B₃₂Lu₆Re₃Th₂V₅ in No. 6, temperature: 300
functional: Boltzmann equation in PET-MAD, on a structure that the potential relaxed and DFT didn't
direction-averaged lattice thermal conductivity at 300 K from the phonon BTE with a machine-learning interatomic potential: 15.17 W m⁻¹ K⁻¹
κph at 300 K along the most thermally conductive direction, from the BTE using a machine learning potential (MLP): 16.31 W m⁻¹ K⁻¹
lattice thermal conductivity along the least conductive direction at 300 K (BTE, machine-learned potential): 13.80 W m⁻¹ K⁻¹
κL anisotropy (max/min) at 300 K from the phonon BTE with an ML potential: 1.18
isotopically pure mean κL at 300 K (MLIP, BTE): 15.38 W m⁻¹ K⁻¹
MLIP-BTE average phonon linewidth normalized by frequency at 300 K: 0.71 %

In2AlAsP3H3 in Cmc21
functional: HSEsol, of the electrons alone, at long wavelengths
birefringence δ: 0.064
index of refraction: 2.642

CaHf₄O₁₂Sr₃ in No. 6
functional: HSE06 hybrid DFT
volume: 13.4 Å³/atom

As₂Pb₃ in No. 166
functional: vdW-DF3-opt2
volume: 29.1 Å³/atom

CaNb5In4 in P4/mmm
functional: r2SCAN meta-GGA
net magnetization: 0.00 μB/atom

NbP₄Si₂ in No. 160
functional: r2SCAN+D4
calculated band gap: 0.00 eV

AlP₂RbSi₇ in No. 11
functional: HSE06 hybrid DFT
net magnetization: 0.00 μB/atom

Ag₂CuSbTe₄ in No. 121
functional: r2SCAN+rVV10
net magnetization: 0.00 μB/atom

ZnGa2O4 in R-3, (10-11) surface
functional: r2SCAN meta-GGA
E_surf: 1.30 J/m²

ReZr₈ in No. 148
functional: r2SCAN meta-GGA
net magnetization: 0.00 μB/atom

AlBCaO₄ in No. 37
functional: r2SCAN meta-GGA
high-frequency dielectric constant ε∞: 2.55
frequency of the lowest Γ-point optical mode: 83 cm⁻¹
wavenumber of the highest vibrational mode at the Brillouin zone center with TO–LO splitting: 1389 cm⁻¹

GaGeSe in P-3m1
functional: r2SCAN+D4 with independent particles and HSE06's gap
polarization anisotropy of the absorption onset: 1.45 eV
theoretical maximum solar cell efficiency for a film 500 nm thick: 24.8 %
IPA optical dielectric constant: 8.89
optical absorption coefficient α at 589 nm: 2.24 per μm

GaO₃Sc in No. 119
functional: a fit to the RPA's screening (on r2SCAN's bands)
inverse screening length: 1.43 Å⁻¹

Ge₂SSe in No. 26
functional: r2SCAN+rVV10
formation energy with respect to competing phases: 31 meV per atom

MgSe₂ in No. 58, (101) slab
functional: r2SCAN meta-GGA
ionization potential: 5.66 eV

TaN in P-62m
functional: G₀W₀@r2SCAN
inelastic lifetime τ of 2 eV electrons in the G0W0 approximation: 16.3 fs
electron λ_inel (2 eV, G₀W₀): 5.9 nm
electron λ_inel (5 eV, G₀W₀): 1.2 nm
G0W0 quasiparticle lifetime of holes 2 eV below the Fermi level: 19.3 fs
G0W0 hole inelastic mean free path at 2 eV: 5.9 nm

Ga₃InO₆ in No. 8, (40-1) slab
functional: r2SCAN meta-GGA
E_surf: 1.00 J/m²

CeMgNSb in No. 129, (102) slab
functional: r2SCAN meta-GGA
workfunction: 3.61 eV

Mo₃O₈Zn₂ in No. 186, temperature: 300
functional: HSE06 hybrid DFT
c-axis lattice thermal conductivity at 300 K from the Boltzmann transport equation with HSE06: 6.84 W m⁻¹ K⁻¹

Al₅Cu₃Y₂ in No. 99
functional: r2SCAN meta-GGA
bulk modulus B0: 98 GPa

Cs₂GaInTe₄ in No. 15, temperature: 300
functional: Boltzmann equation in PET-MAD, on a structure that the potential relaxed and DFT didn't
fractional contribution of the wave-like channel to κph at T = 300 K from the BTE using a machine-learning potential (MLP): 40.97 %
4-phonon scattering normalised by total scattering for heat-transporting modes at 300 K (phonon Boltzmann equation, MLFF): 12.5 %
mean free path above which phonons carry half of the heat at 300 K (Boltzmann transport, machine-learned potential): 15.7 nm
κph(300 K) along a from Boltzmann transport with a machine-learned force field: 0.29 W m⁻¹ K⁻¹
lattice thermal conductivity κb at 300 K from BTE calculations with an ML potential: 0.29 W m⁻¹ K⁻¹
lattice thermal conductivity along the c axis at 300 K (BTE, MLIP): 0.18 W m⁻¹ K⁻¹

As₂SiZn in No. 26
functional: HSE06 hybrid DFT
calculated band gap: 0.89 eV
expt.: As2SiZn (I-42d): band gap 1.7 eV

2H-S₂Sn in No. 164, carriers: electrons
functional: a model fitted to full electron-phonon transport (PBEsol, on bands fitted to HSE06's)
remark: not converged
maximum n-type power factor (direction-averaged, from a model fitted to full matrix elements): 15 μW/(cm K²)

LaRhC in P42/mmc, spin-orbit: if heavy
functional: r2SCAN meta-GGA
r2SCAN resistivity of a square wire of width 8 nm at 300 K, including any spin-orbit correction: 16.4 uOhm cm